1. WPd₃ (I4/mmm): r²SCAN+SOC near-Fermi-level density of states (DOS, window half-width ≈ 0.2 eV) 0.610 states/eV per atom, mean Fermi velocity ⟨vF⟩ 4.003 10⁵ m/s
2. Cs2SrMgBi2 (P-4m2): PBEsol effective mass of electrons 0.11 mₑ
3. Pb₄S₂SeTe (I4̄m2), at 0.5 GPa: r²SCAN computed minimum direct band gap 0.394 eV
4. zinc-blende magnesium telluride, shear strain of +2.25% between the [001] and [110] directions: PBEsol average ε∞ 5.653, directionally averaged long-wavelength refractive index 2.377
5. LuO₂ (C2/m): r²SCAN lowest optical phonon frequency at Γ (imaginary shown as negative) 103.8 cm^-1, average lattice thermal conductivity at room temperature 20.55 W/m·K, isotopically pure lattice thermal conductivity κ_pure at room temperature, averaged over x, y and z 20.56 W/m·K
6. CsCl-type YCu: PET-OMAD-S (machine-learned potential) Poisson's ratio (Voigt–Reuss–Hill average) 0.299, polycrystalline P-wave velocity 4.312 km/s, isotropic aggregate VS 2.311 km/s, Debye temperature ΘD from the average sound velocity 282.7 K; vs experiment: Poisson's ratio 0.3 (from measured elastic constants); YCu (Pnma): Debye temperature 260 K (calorimetric, calorimetry 2-80 K)
7. Pb2GeSeTe2 (Imm2): HSE06 computed minimum direct band gap 0.961 eV
8. ordered Hf₀.₅Zr₀.₅O₂ (I4̄m2), under biaxial strain of -1.5% in the (001) plane: DD-r²SCANH computed minimum direct band gap 7.126 eV
9. Al2GaAs3 (R3), on the lattice of Al2GaP3: PBEsol static dielectric constant 11.5
10. ordered SnS₀.₅Se₁.₅ (C2/m): HSE06+D3(BJ) computed minimum direct band gap 1.290 eV
11. SnGeSi₂O₈ (P2/m): PET-OMAD-S+D3(BJ) (machine-learned potential) atomic volume 9.1 Å^3/atom
12. CaNiCu2 (R3m): LDA (VWN) near-Fermi-level density of states (DOS, window half-width ≈ 0.2 eV) 0.453 states/eV per atom, mean Fermi velocity ⟨vF⟩ 5.564 10⁵ m/s
13. n = 2 Ruddlesden–Popper Sr₃Ti₂O₇: revM06 computed minimum direct band gap 5.739 eV
14. YC6 (R-3m): PBEsol E_f -0.08 eV/atom
15. Al₂B₃N₅ (R3m), at 10 GPa: r²SCAN volume strain εV -3.285 %
16. Ba₃SrNb₂O₉ (P3̄m1), under biaxial strain of +1.2% in the (0001) plane: r²SCAN lattice strain Δd/d0 of the (0001) planes -1.472 %
17. Ba₃AsCl₃ (Pm3̄m): PBEsol (remark: doubtful: two programs disagree under PBEsol) average lattice thermal conductivity at room temperature 1.959 W/m·K, isotopically pure lattice thermal conductivity κ_pure at room temperature, averaged over x, y and z 1.965 W/m·K
18. InGaBAlP₄ (Pm): BLYP atomic volume 20.9 Å^3/atom
19. Ti₂Li (I4/mmm): r²SCAN (remark: without LO-TO splitting) maximum zone-center phonon frequency (no LO-TO splitting) 311 cm^-1
20. Ag₆N₂O₆SeS (R3): LDA atomic volume 13.7 Å^3/atom
21. Fe₂Ni (Fd3̄m): optB86b-vdW atomic volume 11.4 Å^3/atom
22. ScCo₂B₂ (Fddd): PBEsol (remark: doubtful: it relaxed to a cell whose proportions differ from the given one's by over 8%) atomic volume 10.8 Å^3/atom
23. ordered InP₀.₅Sb₀.₅ (R3m): PBEsol Debye temperature ΘD from the average sound velocity 226.4 K
24. Ag₃CuAu₂Sn₂ (Amm2): HSE06 computed energy band gap 0.00 eV
25. TiNi2Si2 (P4/mbm): PBEsol isotropic aggregate VS 3.439 km/s, Debye temperature ΘD from the average sound velocity 501.7 K
26. HgBr₃ (C2): GAM E_f -0.43 eV/atom
27. purple plague (AuAl₂) (Fm3̄m), under biaxial strain of -1.5% in the (111) plane: PBEsol lowest optical phonon frequency at Γ (imaginary shown as negative) 233.4 cm^-1
28. La₃As₂P (P3̄m1): r²SCAN (remark: without LO-TO splitting) maximum zone-center phonon frequency (no LO-TO splitting) 252 cm^-1
29. Ca₂Bi₂AlBO₈ (Cm): LDA (remark: doubtful: it includes the strain energy of another functional's geometry) E_f -2.49 eV/atom
30. BaPbO₃ (barium metaplumbate) (R3̄): r²SCAN+rVV10 atomic volume 17.2 Å^3/atom; vs experiment: BaPbO3 (C2/m): volume 15.47 Å³/atom (diffraction)
31. Y₂AsTe (R3m), at the lattice parameters of Sc₂AsTe: SCAN+rVV10 near-Fermi-level density of states (DOS, window half-width ≈ 0.2 eV) 0.441 states/eV per atom, mean Fermi velocity ⟨vF⟩ 4.391 10⁵ m/s
32. Mg3NSb (Pm-3m): DD-r²SCANH computed minimum direct band gap 1.647 eV; vs experiment: Mg3NSb (Pm-3m): smallest direct gap 1.3 eV (film, 295 K, optical absorption onset)